Computed values

Compound; Space group; System; Functional; Remark; Calculated band gap Eg [eV]; expt.
zinc arsenide (Zn3As2); P4_2/nmc; on the r2SCAN structure; G₀W₀@r2SCAN; -; 0.6; Zn3As2 (I41/acd): band gap = 1.0 eV
α-strontium aluminate; -; on the r2SCAN structure; GLLB-SC; -; 8.0; band gap = 6.5 eV
tetragonal scheelite BiVO4; I41/a; -; r2SCANh; -; 3.2; -
Sn2ZnSr2OS6; P-42_1m; -; PBE0; -; 3.9; band gap = 3.52 eV (tetragonal)
wulfenite (PbMoO4); I41/a; on the r2SCAN structure; HSE06; -; 3.8; -
Ba2B6O9(OH)4; P21; on the r2SCAN structure; HLE17; -; 7.1; -
BiCsGeS4; P2_1/c; on the r2SCAN+rVV10 structure; HSE06 with spin-orbit coupling; -; 2.2; BiCsGeS4 (monoclinic): band gap = 2.28 eV
antimony(III) fluoride (SbF3); Ama2; -; HSE06+D3; -; 5.7; optical gap = 4.3 eV (UV-vis-NIR absorption edge)
marcasite-type osmium diphosphide; -; -; RPBE; -; 0.8; band gap = 1.13 eV (powder, 298 K, diffuse reflectance)
CeMoO4Cl; Pc; on the r2SCAN+U structure; LC-ωPBE; -; 8.6; -
iridarsenite (iridium diarsenide); -; -; HSE06+D3; -; 1.5; optical gap = 1.0 eV (arsenopyrite type, powder, 298 K, approximate value, diffuse reflectance)
yttrium(III) chloride (YCl3); C2/m; -; HSE06+D3; -; 5.9; -
rubidium tetrachloroaurate (RbAuCl4); C2/c; on the r2SCAN+rVV10 structure; QSGW; -; 5.4; optical gap = 2.37 eV (layered ABX4 type, monoclinic, powder absorption spectroscopy)
karrooite (magnesium dititanate); Cmcm; -; BLYP; -; 2.8; band gap = 3.6 eV (298 K)
manganese bismuth telluride (Bi2MnTe4); R-3m; -; HSE06; -; 1.4; band gap = 0.17 eV (single crystal, 30 K, infrared interband onset)
Sr4V2O21Se6; Fdd2; on the r2SCAN structure; DD-r2SCANH with spin-orbit coupling; -; 5.5; band gap = 2.66 eV (powder, UV-vis diffuse reflectance)
ferruccite (sodium fluoborate); -; -; HSE06; -; 10.3; -
mercury indium sulfide thiospinel; -; on the r2SCAN structure; r2SCAN0; -; 2.3; band gap = 2.0 eV (spinel, 300 K, direct, optical)
paraelectric antimony sulfide iodide; -; on the r2SCAN+rVV10 structure; QSGW; -; 2.7; band gap = 1.89 eV (paraelectric orthorhombic Pnma, single crystal, 300 K, optical absorption spectroscopy)
copper aluminate spinel; -; -; B3LYP; -; 2.7; -
HgYCsSe3; Cmcm; on the r2SCAN+rVV10 structure; CAM-B3LYP; -; 4.9; band gap = 2.54 eV (single crystal, (001) face, single-crystal optical absorption)
vacancy-ordered double perovskite cesium hexabromotellurate; -; on the r2SCAN+rVV10 structure; DD-RSH-CAM with spin-orbit coupling; -; 3.3; optical gap = 1.9 eV (powder, absorption edge)
GaDy4SbS9; Aea2; on the r2SCAN structure; r2SCAN0; 4f levels left out; 4.0; band gap = 2.58 eV (orthorhombic)
Fe2BaSe3; Pnma; -; PBE0; -; 2.7; band gap = 0.25 eV (single crystal, 300 K, optical conductivity onset from reflectivity)
BiKSe2; R-3m; -; B3LYP; -; 2.0; band gap = 1.09 eV (powder, diffuse reflectance)
Bi3CsSe5; Pnma; -; r2SCAN, corrected for spin-orbit coupling; -; 0.7; -
SrHI3O9; P21/c; on the r2SCAN structure; DD-r2SCANH with spin-orbit coupling; -; 5.8; -
Cs2AgBiBr6; Fm-3m; -; HSE06, corrected for spin-orbit coupling; -; 1.9; band gap = 1.95 eV (double perovskite, single crystal, indirect)
monoclinic nickel diphosphide; C2/c; on the r2SCAN structure; HISS; -; 1.4; band gap = 0.5 eV (monoclinic, polycrystal, thermal gap, extrapolated to 0 K, resistivity versus temperature)
TiOBr; Pmmn; -; HSE06+D3; -; 2.1; band gap = 1.65 eV (bulk)
P-phase NaNbO3; Pbcm; -; HSEsol; -; 3.8; optical gap = 3.5 eV (at an unstated temperature, by electron energy-loss spectroscopy, on a polycrystal)
post-perovskite calcium iridate; -; -; HSEsol; -; 1.2; band gap = 0.34 eV (post-perovskite, resistivity)